With WC, we obtain for YVO4 (space group I41/amd) a calculated direct gap Eg,dir of 2.860 eV. As measured, it has an optical gap of 4.0 eV (approximate absorption edge). With non-SCC DFTB+LJ (tight binding), we obtain for BN (space group P-6m2) a calculated direct gap Eg,dir of 3.931 eV. Measurements on BN (hexagonal (layered), P63/mmc) find a smallest direct gap of 6.42 eV (film, 300 K, photocurrent excitation spectroscopy). With vdW-DF-cx, we obtain for the (001) surface of rock-salt lead(II) telluride (space group Fm-3m) (6.4 Å film) a calculated direct gap Eg,dir of 1.192 eV. As measured, bulk PbTe (rocksalt, Fm-3m) has a smallest direct gap of 0.32 eV (300 K, direct). With HSE06@PBE, we obtain for the (110) surface of cubic gallium(III) nitride (4.8 Å film) a calculated direct gap Eg,dir of 2.813 eV. In experiments on bulk GaN (zincblende, F-43m), the band gap is 3.28 eV. Calculations on an atomically thin sheet of rhombohedral antimony triselenide (1 layer) with HSE06 yield a calculated direct gap Eg,dir of 1.223 eV. In experiments on bulk Sb2Se3 (orthorhombic, Pnma), the smallest direct gap is 1.17 eV (298 K). With HSE06+D3(BJ), we obtain for the (11-20) surface of trigonal AlTlPAs (space group P3m1) (4.1 Å film) a calculated direct gap Eg,dir of 2.607 eV. With LAK, we obtain for the (11-20) surface of rhombohedral BiSb (bismuth antimonide) (space group R3m) (9.0 Å film) a calculated direct gap Eg,dir of 0.450 eV. Calculations on the (11-20) surface of trigonal Na3ClI2 (space group P-3m1) (8.8 Å film) with HSE06 yield a calculated direct gap Eg,dir of 4.396 eV. With PBE, we obtain for the (010) surface of monoclinic LuLaNa2S4 (space group C2/m) (10.1 Å film) a calculated direct gap Eg,dir of 2.110 eV. With PBEsol, we obtain for the (010) surface of monoclinic AlGa2P2As (space group Cm) (3.9 Å film) a calculated direct gap Eg,dir of 1.951 eV. Calculations on the (11-20) surface of CdHgSTe (space group R3m) (6.5 Å film) with HSE06 yield a calculated direct gap Eg,dir of 1.792 eV. Calculations on the (100) surface of rutile germania (8.9 Å film) with PBEsol yield a calculated direct gap Eg,dir of 2.218 eV. When bulk GeO2 (rutile, P42/mnm) is measured, the band gap is 4.68 eV (10 K, optical absorption). Calculations on the (10-11) surface of hexagonal TiO2 (titania) (space group P6222) (3.9 Å film) with LAK yield a calculated direct gap Eg,dir of 3.114 eV. When bulk TiO2 (anatase, I41/amd) is measured, the smallest direct gap is 3.5 eV. With r2SCAN, we obtain for a film, in (100) orientation, of ordered Mg0.6Zn0.4O (about 13 Å thick ({211} on the underlying cubic axes), with Sn for the outermost Zn) a calculated direct gap Eg,dir of 1.275 eV. With HSE06@PBE, we obtain for cubic RbAu (rubidium auride) (space group Pm-3m) a calculated direct gap Eg,dir of 2.024 eV. Calculations on the (11-20) surface of trigonal LiCaAlF6 (lithium calcium aluminum fluoride) (space group P312) (7.5 Å film) with PBE0@PBE yield a calculated direct gap Eg,dir of 9.188 eV. As measured, bulk LiCaAlF6 (Li2ZrF6 type, P-31c) has a band gap of 12.65 eV. Calculations on the (0001) surface of hexagonal sodium bismuthide (space group P63/mmc) (19.2 Å film) with HSEsol yield a calculated direct gap Eg,dir of 0.412 eV. In the lab, Na3Bi (P63/mmc) shows a band gap of 0.36 eV (film, 1 layer, 5 K, scanning tunnelling spectroscopy). Calculations on Sc2In2AlN5 (space group C2/m) with PBE yield a calculated direct gap Eg,dir of 1.641 eV. With r2SCAN, we obtain for the (110) surface of CuP2 (space group P21/c) (3.5 Å film) a calculated direct gap Eg,dir of 0.569 eV. Calculations on monoclinic AlGaAsP (space group Cm) with HSE06@PBE yield a calculated direct gap Eg,dir of 2.373 eV. Calculations on the (10-10) surface of InScS3 (space group P63/mmc) (10.8 Å film) with PBE yield a calculated direct gap Eg,dir of 0.974 eV. With LDA, we obtain for the (110) surface of zinc-blende TiC (space group F-43m) (6.7 Å film) a calculated direct gap Eg,dir of 0.478 eV. With PBEsol, we obtain for the (0001) surface of lonsdaleite (C) (space group P63/mmc) (10.4 Å film, hydrogen-capped) a calculated direct gap Eg,dir of 2.469 eV. In experiments on bulk C (Fd-3m), the smallest direct gap is 7.3 eV (ultraviolet reflectance with Kramers-Kronig analysis). With r2SCAN+rVV10, we obtain for rhombohedral SnPS3 (space group R-3) a calculated direct gap Eg,dir of 1.942 eV.